{"compound": "sodium lithium selenide NaLi7Se4", "space_group": "P-43m, #215", "method": "PET-OMAD-S (machine-learned potential)", "isotropic aggregate V_S [km s⁻¹]": 2.722, "θ_D from the mean sound velocity [K]": 338.2}
{"compound": "A15 Nb3Sn", "space_group": "Pm-3n", "method": "LAK", "cell volume per atom [Å^3/atom]": 20, "experiment": "volume = 18.42 Å³/atom (diffraction)"}